DFT results

Q: What does GGA-PBE give for MgZnSiO4 (C2/m)?
A: The harmonic mean of the directional hole effective masses is 3.150 mₑ.

Q: What does GGA-PBE give for monoclinic ordered Al1.5In0.5GaTe2S2 (Pm)?
A: The near-Fermi-level density of states (DOS, window half-width ≈ 0.4 eV) is 0.169 states/eV per atom.

Q: What does GGA-PBE give for a N_O center (site 1 of 2) in trigonal Mg2SiO4 (P-3m1) (1 in every 24 substituted)?
A: The net μ_spin per cell is 1 μB and the largest atomic spin magnetic moment is 0.773 μB.

Q: What does PBE+D3(BJ) give for a two-dimensional crystal of rhombohedral Bi2Te3 (R-3m) (1L)?
A: The me* is 0.09 mₑ.

Q: What does GGA-PBE give for a neutral Mg_Ti center in rhombohedral Mg2TiGeO6 (R3) (40-atom supercell, referenced to the pure elements)?
A: The defect formation energy is 6.35 eV.

Task: estimate the GGA-PBE result for orthorhombic SnSi5(010) surface (Imm2) (5.9 Å thick hydrogen-passivated film).
Answer: conduction band minimum below the vacuum level 3.22 eV

Task: estimate the r2SCAN+D3(BJ) result for a Pb_In center (next to 1 In and 3 Te) in trigonal ordered In0.75Ga0.25Te0.5Se0.5 (P3m1) (1 in every 12 substituted) (remark: doubtful: the moment doesn't fit the electron count, so bands are partly filled on this k-mesh).
Answer: net μ_spin per cell 0.744 μB and largest atomic spin magnetic moment 0.091 μB

Experimentally, the (001) surface of Ag (Fm-3m) has a work function of 4.64 eV (fcc, single crystal, (001) face).
Q: What does DFT-LDA give for Ag(001) surface (t_film = 12.0 Å)?
A: The WF is 4.67 eV.

Q: What does DFT-LDA give for a (110) slab of thorite (ThSiO4) (t_film = 12.6 Å)?
A: The IP is 7.33 eV.

Task: estimate the rVV10 result for a two-dimensional crystal of rhombohedral TaS2 (R-3m) (4 monolayers).
Answer: near-Fermi-level density of states (DOS, window half-width ≈ 0.2 eV) 0.483 states/eV per atom

Q: What does GGA-PBEsol give for a Bi_Cd center (site 1 of 3) in trigonal BeCd3Zn2S6 (P3m1) (1 in every 9 substituted) (remark: doubtful: the moment doesn't fit the electron count, so bands are partly filled on this k-mesh)?
A: The net μ_spin per cell is 0.876 μB and the largest atomic spin magnetic moment is 0.198 μB.

Task: estimate the GGA-PBE result for a Tl_Si center in trigonal SiGe11 (P3m1) (1 in every 4 substituted) (remark: doubtful: the moment doesn't fit the electron count, so bands are partly filled on this k-mesh).
Answer: net μ_spin per cell 0.666 μB and largest atomic spin magnetic moment 0.040 μB

Task: estimate the rev-vdW-DF2 result for monoclinic ordered Hf0.5Zr0.5O2(010) surface (Pc) (t_film = 15.7 Å).
Answer: conduction band minimum below the vacuum level 3.75 eV

When CrSi (P213) is measured, the work function is 3.47 eV (298 K).
Q: What does r²SCAN give for B20 CrSi(001) surface (t_film = 4.5 Å)?
A: The WF is 4.65 eV.

Q: What does HSE give for a Se_S center (next to 3 Cd and 1 Hg) in rhombohedral ordered Cd0.5Hg0.5S (R3m) (1 in every 14 substituted)?
A: The theoretical maximum bandgap in the neighbourhood of the Fermi energy is 1.177 eV and the theoretical electronic gap between occupied and empty levels is 1.177 eV.

Q: What does MACE-MPA-0+D3(BJ) (machine-learned potential) give for an As_Se center (site 1 of 3) in trigonal Zn6S2Se3Te (P3m1) (1 in every 9 substituted)?
A: The substitution energy is 1.54 eV.

Q: What does r²SCAN give for a Pb_Al center in orthorhombic AlBN2 (Pmc21) (1 in every 8 substituted)?
A: The length of lattice vector a is 2.854 Å, the unit-cell parameter b is 5.107 Å, the unit cell dimension c is 4.621 Å, the average distance from the dopant site to its 4 nearest neighbors is 2.177 Å and the ΔV_atom/V_atom is 4.711 %.

Q: What does PBE+D3 give for Br substituting for O in GeSiN2O (Cc) (1 in 6) (remark: doubtful: it includes the strain energy of another functional's geometry)?
A: The substitution energy is 4.83 eV.

Task: estimate the WC result for orthorhombic TiNbO4(100) surface (Cmmm) (t_film = 10.0 Å) (remark: doubtful: it includes the strain energy of another functional's geometry).
Answer: surface energy σ 1.04 J m-2

Task: estimate the PBE+D3(BJ) result for orthorhombic Ga2AlAsSb2(010) surface (Imm2) (t_film = 8.6 Å).
Answer: conduction band minimum below the vacuum level 3.91 eV

Q: What does PBE+D3(BJ) give for monoclinic ordered Hf0.5Zr0.5S2 (P21/m)?
A: The atomic volume is 21.7 Å³/atom.

Q: What does GGA-PBEsol give for a neutral V_Pt center in trigonal K2PtC2 (P-3m1) (supercell of 30 atoms)?
A: The theoretical maximum bandgap in the neighbourhood of the Fermi energy is 0.997 eV and the theoretical electronic gap between occupied and empty levels is 0.997 eV.

Task: estimate the HSE result for Sc3InN4 (Cmmm).
Answer: theoretical bandgap 1.88 eV

Q: What does PET-OMat-S (machine-learned potential) give for a neutral V_In center (site 2 of 3) in trigonal ordered Sc0.5In0.5N (P3m1) (36-atom supercell, referenced to the pure elements)?
A: The defect formation energy is 4.26 eV.

When Zr3GeO8 (I-42m) is measured, a = 5.005, c = 10.452 Å (diffraction).
Task: estimate the GGA-PBE result for tetragonal Zr3GeO8 (I-42m).
Answer: length of lattice vector a 5.047 Å, unit cell dimension c 10.59 Å, volumetric mass density 5.842 g/cc, mean nearest-neighbour (NN) spacing 1.961 Å and average bond length from Zr to its 4 closest atoms 2.105 Å

Task: estimate the GGA-PBE result for trigonal HfMoC(11-20) surface (P3m1) (t_film = 7.8 Å).
Answer: surface energy σ 2.67 J m-2

Q: What does vdW-DF-C09 give for a two-dimensional crystal of trigonal BiVC2 (P3m1) (2 monolayers) (remark: doubtful)?
A: The WF is 4.31 eV.

Q: What does GGA-PBEsol give for a B_Co center in B2 CoFe (1 in every 16 substituted)?
A: The length of lattice vector a is 2.779 Å, the average distance from the dopant site to its 8 nearest neighbors is 2.284 Å and the ΔV_atom/V_atom is -2.139 %.

In the lab, GeSe (orthorhombic layered, Pnma) shows an ionisation energy of 5.48 eV (XPS).
Q: What does rev-vdW-DF2 give for a two-dimensional crystal of α-GeSe (Pnma) (4 monolayers)?
A: The IP is 4.72 eV.

Task: estimate the r²SCAN result for monoclinic WTi3Si3Ge (Pm).
Answer: length of lattice vector a 4.893 Å, unit-cell parameter b 3.018 Å and unit cell dimension c 8.146 Å

Q: What does GGA-PBEsol give for a S_Sb center in rhombohedral MgZrSb2 (R-3m) (1 in every 14 substituted)?
A: The length of lattice vector a is 3.994 Å, the unit cell dimension c is 21.22 Å, the average distance from the dopant site to its 6 nearest neighbors is 2.730 Å and the ΔV_atom/V_atom is -2.275 %.

As measured, PdSe2 (puckered pentagonal layered, Pbca) has a work function of 4.88 eV (film, 20 layers, Kelvin probe force microscopy).
Task: estimate the DFT-LDA result for cubic PdSe2(001) surface (Pa-3) (t_film = 6.3 Å).
Answer: WF 5.26 eV